Computed values

stannite Cu2HgSnTe4 | PBE0 | computed direct gap Eg,dir 0.921 eV
Cr3Co (space group Pm-3n), +0.8% uniaxial strain along [001] | DFT (PBEsol) | density 8.162 g/cm^3 | average nearest-neighbor distance 2.281 angstrom | shortest Co–neighbor distance in the first coordination shell 2.474 angstrom | largest Co–ligand distance in the first coordination shell 2.492 angstrom | mean ε_trans -0.187 %
Ti8MnWCo2 (space group C2/m, no. 12) | DFT (PBEsol) | computed Eg 0.00 eV
VHfS2Se2 (space group P-3m1, no. 164) | DFT (r2SCAN) | magnetic moment 0.18 μB per atom
L12 Fe3Pt (space group Pm-3m), +3% uniaxial strain along [110] | DFT (r2SCAN) | atomic volume 13.0 A^3/atom; vs expt.: unstrained Fe3Pt (Pm-3m): volume = 12.97 Å³/atom (diffraction)
CZGSe (Cu2ZnGeSe4) (space group Pmn2_1, no. 31), (100) biaxial strain, ε = +1.6% | r²SCANh | computed direct gap Eg,dir 0.751 eV; vs expt.: unstrained Cu2ZnGeSe4 (I-4): band gap = 1.38 eV (powder, diffuse reflectance)
C6H2Br2N2O (space group P2_12_12_1, no. 19), under 2 GPa | PET-OMat-S+D3(BJ) (machine-learned potential) (remark: without LO-TO splitting) | top zone-centre optical mode 3179 1/cm
hexagonal Mn3Ge | DFT (PBEsol) | atomic volume 11.5 A^3/atom
Al4PAsSb2 (space group I-42m, no. 121) | SCAN (remark: doubtful: it includes the strain energy of another functional's geometry) | heat of formation -0.39 eV per atom
Ni3AlSn2 (space group P4/mmm, no. 123), under 2.5 GPa | DFT (LDA) | computed Eg 0.00 eV
CsBe4As3 (space group P4/mmm, no. 123) | M06-SX | computed direct gap Eg,dir 1.360 eV
LaAu7O12 (space group Im-3, no. 204) | revTPSS | mean density of states in a window of roughly ±0.4 eV centred on EF 0.290 states/eV per atom
Y3ZnGa2 (space group I4/mmm, no. 139), (001) biaxial strain, ε = -1.5% | DFT (r2SCAN) | mean density of states in a window of roughly ±0.4 eV centred on EF 0.521 states/eV per atom | ΔE vs. the undeformed cell 3.105 meV per atom | mean in-plane stress σ∥ (positive = tensile) -1.376 GPa
CsCdN3O6 (space group R3) | DFT (r2SCAN) (remark: doubtful) | hole conductivity effective mass (directional harmonic mean) 1.515 m₀
cubic double perovskite strontium aluminum niobate, +2.4% [111] uniaxial strain | DFT (PBEsol) (remark: doubtful: the result may have an error that comes from the set-up or the analysis) | CBM effective mass 0.86 m₀
LiAg2TaSe4 (space group I-4, no. 82) | DFT (r2SCAN) | hole conductivity effective mass (directional harmonic mean) 0.873 m₀
germanium monoselenide (GeSe) (space group I4/mmm, no. 139) | rev-vdW-DF2 | atomic volume 24.2 A^3/atom; vs expt.: GeSe (Pnma): volume = 22.91 Å³/atom (diffraction)
Ir2AgCu3Al2 (space group R3m) | optB88-vdW | mean density of states in a window of roughly ±0.2 eV centred on EF 0.430 states/eV per atom
2H delafossite silver aluminum oxide | MS0 | optical transition energy (median) 4.998 eV
SrBi2SnO6 (space group R3, no. 146), (10-10) biaxial strain, ε = -2.4% | EV93 | CBM effective mass 0.73 m₀
Be3MoN3 (space group Cmcm, no. 63) | GAM | atomic volume 10.5 A^3/atom
PtCoAl (space group C2/m, no. 12) | DFT (r2SCAN) | mean density of states in a window of roughly ±0.2 eV centred on EF 0.533 states/eV per atom | spin polarization P close to the Fermi level -50.46 % | largest single-site spin moment (m_max) 1.709 μ_B
LaPt2P (space group Cmmm, no. 65) | hybrid DFT (HSE06) (remark: doubtful: it includes the strain energy of another functional's geometry) | heat of formation -1.27 eV per atom
HfZrSiP (space group P-6m2) | PET-MAD-S 1.6 (machine-learned potential) | lowest ω_opt(Γ) (< 0 if imaginary) 89.71 1/cm
Mg3RuPd2Si3 (space group P-62m, no. 189) | PET-OMAD-S (machine-learned potential) | lowest ω_opt(Γ) (< 0 if imaginary) 103.5 1/cm
Cs2WO3 (space group P-62c, no. 190) | PET-OMAD-S (machine-learned potential) (remark: without LO-TO splitting) | top zone-centre optical mode 895 1/cm
Hg5SeTe4 (space group I-4m2) | PET-OMat-S (machine-learned potential) | atomic volume 35.7 A^3/atom
In2Ga2AlSb5 (space group C222_1, no. 20), (001) biaxial strain, ε = +0.5% | DFT (PBEsol) | atomic volume 31.2 A^3/atom
TiNb2Mo4 (space group R3m, no. 160) | DFT (PBEsol) | atomic volume 16.4 A^3/atom
Pd2Pt6In (space group Imm2, no. 44), (100) biaxial strain, ε = +1.5% | SevenNet-l3i5 (machine-learned potential) | ΔE vs. the undeformed cell 3.318 meV per atom | mean in-plane stress σ∥ (positive = tensile) 2.120 GPa
Mg2Al (space group C2/c, no. 15) | hybrid DFT (HSE06) | computed Eg 0.00 eV
K2LiCuPbO4 (space group Cm) | MACE-MPA-0 (machine-learned potential) | heat of formation -1.25 eV per atom